DFT results

Task: estimate the r²SCAN result for cadmium metastannate (CdSnO3) (C2/m).
Answer: theoretical smallest direct gap 1.381 eV
As measured, CdSnO3 (Pnma) has a band gap of 3.0 eV (powder).